Simulation summary

cubic B6Yb (Pm-3m, No. 221)
functional: MS2
formation energy per atom: -0.4 eV per atom

cubic Laves phase Rh2Y
functional: vdW-DF2
formation energy per atom: -0.8 eV per atom
experimental value: formation enthalpy = -196.2 kJ/mol, or -0.6778 eV/atom (powder, direct synthesis calorimetry at 1473 K)